Task: estimate the DFT (PBEsol) result for MnNi3Al2Zn2 (space group P4mm) (2 + 2 superlattice).
Answer: net magnetization 0.30 μB/atom

Task: estimate the PET-MAD-S 1.6 (machine-learned potential) result for trigonal InGaPAs (space group #156).
Answer: volume 24.3 Å^3/atom

Q: What does DFT (PBEsol) give for monoclinic Sn2Pb2S2SeTe (space group #6) (m/n superlattice, m = 2, n = 2)?
A: The mean separation ⟨d⟩ between tin and its 2 closest neighbors is 2.812 Å and the mean separation ⟨d⟩ between lead and its 2 closest neighbors is 2.916 Å.

In the lab, VCo2Sn (Fm-3m) shows a volume of 13.37 Å³/atom (diffraction).
Task: estimate the DFT (PBEsol) result for VCo2Sn (space group Fm-3m).
Answer: volume 13.1 Å^3/atom